Within DFT-r2SCAN, intermetallic Hf3Rh6Zn2Ga (Immm) (10 GPa) is found to have a cell parameter a of 4.335 angstrom, a b-axis lattice constant of 6.175 angstrom, a lattice parameter c of 12.99 angstrom, a mass per unit volume of 12.92 g/cm³, an average nearest-neighbor distance of 2.653 angstrom and a min. Zn–1NN distance of 2.664 angstrom. Within OFR2, copper gold vanadium oxide (CuAuV2O6) (R3) (remark: doubtful: it relaxed to a cell whose proportions differ from the given one's by over 8%) is found to have a volume of 10.9 A^3/atom. Within DFT-r2SCAN, tin tantalum niobium oxide (SnTaNbO6) (Cm) (remark: without LO-TO splitting) is found to have a highest phonon wavenumber at q = 0 (without LO–TO splitting) of 851 cm⁻¹. SnSiGe2 (Fmm2) (+3% biaxial strain in the (010) plane) was studied in DFT-r2SCAN, where its volume equals 27.2 A^3/atom. Within MS-PBEl, Y2SbAs (P4/mmm) is found to have a mixing energy relative to YSb and YAs in the Fm-3m structure of 55.28 meV atom⁻¹. Within QSGW, SrNbNO2 (P4mm) (+1.5% shear strain between [100] and [001]) is found to have a calculated lowest direct band-gap energy E_dir of 4.163 eV. When unstrained SrNbNO2 (alloy, I4/mcm) is measured, the band gap is 1.9 eV (optical absorption edge). HfTiSe3Te (P3m1) was studied in rVV10, where its lowest zone-center optical phonon frequency (negative if imaginary) equals 24.90 cm⁻¹. Within PBEsol+D3, Sb3O4Br (P4/mmm) is found to have a volume of 16.1 A^3/atom. Within r2SCAN+D3(BJ), Se5S3 (P1) is found to have an electron effective mass m* of 0.68 m_0. WRu2Cu (Fm-3m) was studied in PBEsol+SOC, where its DOS within ~0.2 eV of EF equals 1.089 states/eV per atom. Within DFT-r2SCAN, Ga5Al2P3Sb4 (R3m) (-3% equibiaxial strain in (0001)) is found to have an εzz (z normal to the (0001) plane) of 1.417 %. intermetallic RuAuZn2 (Fm-3m) was studied in DFT-HSE06, where its volume equals 14.3 A^3/atom. intermetallic Sc3Zr (Pmm2) was studied in HISS+SOC, where its calculated band gap equals 0.00 eV. aluminum indium selenide (Al3InSe4) (Pm-3m) was studied in DFT-PBEsol, where its cell parameter a equals 5.525 angstrom, its mass per unit volume equals 5.039 g/cm³, its average nearest-neighbor distance equals 2.762 angstrom, its min. Al–1NN distance equals 2.762 angstrom and its maximum distance from Al to its first-shell neighbors equals 2.762 angstrom. V3W5 (P4/mmm) was studied in DFT-HSE06, where its DOS within ~0.2 eV of EF equals 0.452 states/eV per atom. calcium magnesium carbide (CaMgC4) (Cmmm) was studied in DFT-r2SCAN, where its E_form equals 0.04 eV per atom.